r2SCAN predicts that Pt₂As₃ in R3̄c, No. 167 has an E_f of -0.32 eV per atom.
PBE0 gives Bi₂Lu₃O₅Cl₅ in P2₁/m, No. 11 an E_f of -2.40 eV per atom.
r²SCAN+rVV10 gives Au in P3̄, No. 147 an E_f of 0.03 eV per atom.
r²SCAN+rVV10 gives HgCu₂TeI₂ in Cmc2₁, No. 36 an E_f of -0.17 eV per atom.
r2SCAN predicts that AgInSnSe2S2 in Imma has an E_f of -0.52 eV per atom.
r2SCAN predicts that ScHfFe4 in F-43m has an E_f of -0.22 eV per atom.
HSE06+D3 gives SiSe₂ in P4₂/nmc, No. 137 an E_f of -0.46 eV per atom. When SiSe2 (Ibam) is measured, the formation enthalpy is -180 kJ/mol (298 K, thermochemical tables).
r²SCANh gives TaLaO₄ in Pbca, No. 61 an E_f of -3.53 eV per atom.
r2SCAN gives Zn₃PtYSr₂K in P3m1, No. 156 an E_f of -0.47 eV per atom.
PBE0 predicts that TcGa₇Si₈O₂₈ in P1, No. 1 has an E_f of -2.40 eV per atom.
r2SCAN gives Ba₁₆O₁₇ in R3̄m, No. 166 (without spin polarization) an E_f of -2.67 eV per atom.
r²SCAN+D4 predicts that GeSe in Pnma (no spin) has an E_f of -0.19 eV per atom.
r²SCAN+rVV10 gives rock-salt MnO in Fm-3m an E_f of -1.92 eV per atom. Experiment gives it a formation enthalpy of -385 kJ/mol (cubic, 298 K).
HSE06+D3 predicts that BiLiF₆ in P3̄, No. 147 has an E_f of -2.17 eV per atom.
r2SCAN gives NbIn₄Lu₁₅N₂₀ in R3m, No. 160 an E_f of -1.59 eV per atom.
r2SCAN predicts that ZnSiAs₂ in P4̄2c, No. 112 has an E_f of -0.26 eV per atom. In experiments on ZnSiAs2 (I-42d), the formation enthalpy is -92.9 kJ/mol.
r2SCAN gives Pd₂TiSc in Fm3̄m, No. 225 an E_f of -0.65 eV per atom.
r2SCAN gives Ti6Ru7Be in R-3 an E_f of -0.74 eV per atom.
r²SCAN+rVV10 predicts that AcRbS₂ in R3̄m, No. 166 has an E_f of -2.18 eV per atom.
r2SCAN predicts that La₂Po₂O in Ibam, No. 72 has an E_f of -2.33 eV per atom.
r²SCAN+rVV10 predicts that Be3SiPS2Cl3 in Pna21 has an E_f of -1.19 eV per atom.
r²SCAN+rVV10 gives NiAs-type TiAs an E_f of -1.07 eV per atom.
r²SCAN+rVV10 gives Sn₅Ru₈Nb₃Sr₂K in P4/mmm, No. 123 an E_f of -0.39 eV per atom.
r²SCAN+U predicts that PrBi₈Fe₇B₁₆O₄₈ in P1, No. 1 has an E_f of -2.19 eV per atom.
r²SCAN+rVV10 predicts that WTe2 in C2/m has an E_f of -0.11 eV per atom. In the lab, WTe2 (Pmn21) shows a formation enthalpy of -38 kJ/mol, or -0.131 eV/atom (single crystal, 298.15 K, fluorine combustion calorimetry).
PBEsol gives Ba8Ga3 in P-1 an E_f of -0.21 eV per atom.
r²SCAN+rVV10 gives PtBa₂H₄ in Pnma, No. 62 an E_f of -0.69 eV per atom.
r2SCAN predicts that MoZnO₄ in I4̄, No. 82 has an E_f of -1.94 eV per atom. In experiments on MoZnO4 (P-1), the formation enthalpy is -1139.7 kJ/mol, or -1.9687 eV/atom.
r2SCAN gives CsTa3Se3 in P63/m an E_f of -0.73 eV per atom.
r2SCAN gives Al₂In₂Hf₈N₅ in R3̄m, No. 166 an E_f of -1.24 eV per atom.
r2SCAN predicts that Y4Ge3Si in Pmm2 has an E_f of -0.95 eV per atom.
r2SCAN predicts that MoCaTeO₆ in P4̄2₁m, No. 113 has an E_f of -2.13 eV per atom.